Computed values

When ZrGa2-type Al₂Ti (ε_biax = -2% in the (100) plane) is calculated with EAM (force field) (remark: without LO-TO splitting), the top optical phonon is 419 cm-1. In the lab, unstrained CuO (monoclinic (tenorite), C2/c) shows a highest zone-centre phonon of 625 cm⁻¹ (powder, 300 K, Raman spectroscopy). We ran PET-MAD-S 1.6 (machine-learned potential) on CuO (P42/mmc) (+3% biaxial strain in the (100) plane) (remark: without LO-TO splitting) and found that its top optical phonon is 493 cm-1. We ran SevenNet-0 (machine-learned potential) on In₃Ga₂As₂Bi₃ (R3m, rhombohedral) (remark: without LO-TO splitting) and found that its top optical phonon is 196 cm-1. When ordered Cs₀.₅K₁.₅S (P4̄m2, tetragonal) is calculated with GAM (remark: without LO-TO splitting), the top optical phonon is 175 cm-1. We ran r²SCAN on orthorhombic Cu₃AsS₄ (ε_biax = +0.5% in the (100) plane) (remark: without LO-TO splitting) and found that its top optical phonon is 345 cm-1. We ran GGA-PBEsol on ScLi₂CsBr₆ (R3̄, rhombohedral) (remark: without LO-TO splitting) and found that its top optical phonon is 315 cm-1. We ran GGA-PBEsol on Zn₃HgMg₂Te₆ (P3m1, trigonal) (remark: without LO-TO splitting) and found that its top optical phonon is 284 cm-1. When Sn₄Se₂STe (Cmmm, orthorhombic) is calculated with SevenNet-l3i5 (machine-learned potential) (remark: without LO-TO splitting), the top optical phonon is 149 cm-1. When Bi2STeCl2 (P3m1) (+1% uniaxial strain along [0001]) is calculated with LDA (remark: without LO-TO splitting), the top optical phonon is 256 cm-1. When Zn4SSe3 (P3m1) (at 4.5 GPa) is calculated with r²SCAN (remark: without LO-TO splitting), the top optical phonon is 340 cm-1. We ran HSE on RuSrP (P4/nmm, tetragonal) (remark: without LO-TO splitting) and found that its top optical phonon is 379 cm-1. We ran GGA-PBEsol on Au2Al2Se3Te (C2) (at 6 GPa) (remark: without LO-TO splitting) and found that its top optical phonon is 385 cm-1. We ran MACE-MPA-0 (machine-learned potential) on AuPdLaCa (F4̄3m, cubic) (remark: without LO-TO splitting) and found that its top optical phonon is 148 cm-1. In experiments on unstrained SiC (15R, R3m), the highest zone-centre phonon is 965 cm⁻¹ (Raman). When 15R-SiC (R3m) (+1.6% biaxial strain in the (11-20) plane) is calculated with HSE (remark: without LO-TO splitting), the top optical phonon is 926 cm-1. We ran MACE-MPA-0 (machine-learned potential) on ZnCuY₄ (P4/mmm, tetragonal) (at the lattice parameters of Y₄AgZn) (remark: without LO-TO splitting) and found that its top optical phonon is 124 cm-1. When titanium ditelluride (P6₃mc, hexagonal) is calculated with LDA (remark: without LO-TO splitting), the top optical phonon is 288 cm-1. We ran GAM on KIrSe2 (R-3m) (remark: without LO-TO splitting) and found that its top optical phonon is 193 cm-1. We ran HSE on dicobalt carbide (Pnnm, orthorhombic) (ε_biax = -1.5% in the (001) plane) (remark: without LO-TO splitting) and found that its top optical phonon is 703 cm-1. When Pt₂RbKCs₂C₄ (Cm, monoclinic) is calculated with HSE (remark: without LO-TO splitting), the top optical phonon is 1890 cm-1. We ran GGA-PBEsol on CGe₃Si (Imm2, orthorhombic) (remark: without LO-TO splitting) and found that its top optical phonon is 556 cm-1. We ran r2SCAN+D3(BJ) on tantalum diselenide (R3̄m, rhombohedral) ([112̄0] axis strained uniaxially by -2.25%) (remark: without LO-TO splitting) and found that its top optical phonon is 273 cm-1. When ordered Hg₀.₅Zn₀.₅S (Pna2₁, orthorhombic) (ε_biax = +2% in the (001) plane) is calculated with HSE (remark: without LO-TO splitting), the top optical phonon is 313 cm-1. When YAgP (P-6m2) is calculated with GGA-PBEsol (remark: without LO-TO splitting), the top optical phonon is 318 cm-1. When AlIn₃As₂Sb₂ (P3m1, trigonal) is calculated with PET-OMat-S (machine-learned potential) (remark: without LO-TO splitting), the top optical phonon is 321 cm-1. When Ag₃Cs₃As₂ (R3̄m, rhombohedral) is calculated with r²SCAN (remark: without LO-TO splitting), the top optical phonon is 226 cm-1. When CuAlF4 (I-4) is calculated with GGA-PBEsol (remark: without LO-TO splitting), the top optical phonon is 754 cm-1. Experiment gives unstrained YNbO4 (M fergusonite (monoclinic), C2/c) a highest zone-centre phonon of 832 cm⁻¹ (Raman-active modes only, Raman spectroscopy). We ran GGA-PBEsol on tetragonal yttrium niobate (I4₁/a, tetragonal) ([001] axis strained uniaxially by +0.75%) (remark: without LO-TO splitting) and found that its top optical phonon is 786 cm-1. When VMgO₃ (Cmcm, orthorhombic) (ε_biax = -0.8% in the (100) plane) is calculated with PET-OMat-S (machine-learned potential) (remark: without LO-TO splitting), the top optical phonon is 964 cm-1. We ran r²SCAN on ordered Ta₀.₂₅Nb₀.₇₅Mo (Pmmm, orthorhombic) ([010] axis strained uniaxially by -0.8%) (remark: without LO-TO splitting) and found that its top optical phonon is 256 cm-1. We ran r²SCAN on AuRb₂Br (Cmcm, orthorhombic) (remark: without LO-TO splitting) and found that its top optical phonon is 110 cm-1. When Ag₂Au (Immm, orthorhombic) is calculated with PET-OMAD-S (machine-learned potential) (remark: without LO-TO splitting), the top optical phonon is 147 cm-1. When epsilon-Cu3Sn (Pmmn) (+1.6% biaxial strain in the (001) plane, other dimensions held) is calculated with r²SCAN (remark: without LO-TO splitting), the top optical phonon is 200 cm-1.